Simulation summary

At the r²SCAN level, orthorhombic intermetallic Ba2Zn5Ga3 in No. 38 shows a net magnetic moment μ of 0.00 μB/atom.
At the the Boltzmann equation for a metal (r2SCAN, scaled by Ziman's formula, with PBEsol's spin-orbit correction) level, hexagonal Ta3C2N in No. 194 (spin-orbit: if heavy) shows a phonon contribution to the resistivity at 77 K from Ziman's formula with the r2SCAN functional and any spin-orbit coupling (SOC) correction of 5.83 uOhm cm.
According to r²SCAN, tetragonal Nb8MoC9 (niobium molybdenum carbide) in No. 139 has a mass density of 7.83 g/cm³, an energy relative to competing phases of 40 meV/atom, an E_coh per atom of 7.53 eV/atom and a DOS(EF) of 0.32 per eV per atom.
According to r2SCAN+rVV10, rhombohedral MgCdTeSe (11-20) in No. 160 has an ionisation energy of 5.66 eV.
At the r2SCAN+rVV10 level, orthorhombic BaPdP2O7 in No. 62 shows a rigidity modulus of 31 GPa and an E-modulus of 82 GPa.
According to HSE, trigonal BaLa2GeSe2 in No. 164 has an E_f of -1.84 eV/atom.
According to r2SCAN+U, ilmenite-type NiMnO3 (temperature: 300) has a relative weight of four-phonon processes in the scattering of heat-conducting phonons at room temperature (r2SCAN+U Boltzmann transport) of 3.3 % and a phonon mean free path at 50% cumulative lattice thermal conductivity at room temperature (BTE, r2SCAN+U) of 96.8 nm.
According to B3LYP, GeO2 in C2/c has a volume of 13.7 Å^3/atom. In experiments on GeO2 (P42/mnm), the volume is 9.22 Å³/atom (diffraction).
According to B3LYP, Li2Ti3Pd2AuInAl2 in P3m1 has a net magnetic moment μ of 0.00 μB/atom.
At the r2SCANh level, tetragonal InTaO3 (indium tantalum oxide) in No. 99 (no spin) shows a theoretical E_gap of 2.03 eV.
According to r²SCAN, the (111) surface of L12 TiNi3 in Pm-3m (no spin) has an electron work function of 4.96 eV.
At the a learned potential, Reuss's bound at 300 K, on a structure that the potential relaxed and DFT didn't level, triclinic Ca9Sn3Si4O16I8 in No. 1 shows a MLIP-predicted bulk modulus (Reuss average) at room temperature of 30.7 GPa.
According to Boltzmann equation in the hybrid HSE06, orthorhombic PdPtS2 (palladium platinum sulfide) in No. 47 (temperature: 300) has an average lattice thermal conductivity at room temperature from the Boltzmann transport equation (HSE06) of 65.25 W m⁻¹ K⁻¹, a lowest principal lattice thermal conductivity (LTC) at room temperature from an HSE06 phonon BTE calculation of 51.65 W m⁻¹ K⁻¹, a max-to-min anisotropy ratio of the phonon thermal conductivity at room temperature from HSE06 BTE calculations of 1.72, a mode-averaged relative phonon linewidth ⟨Γ/ω⟩ (HSE06 + BTE, 300 K) of 0.20 % and a κC/(κP + κC) at room temperature (phonon BTE, HSE06) of 0.00 %.
According to r2SCAN+rVV10, rhombohedral PbSnPoTe in No. 160 has a bulk modulus of 36 GPa.
At the r²SCAN level, cubic Y6Al2CH (1 1 1) in No. 225 shows an electron work function of 3.55 eV.
According to r²SCAN, schafarzikite-type ZnSb2O4 has a theoretical EP at the smallest direct gap of 0.07 eV.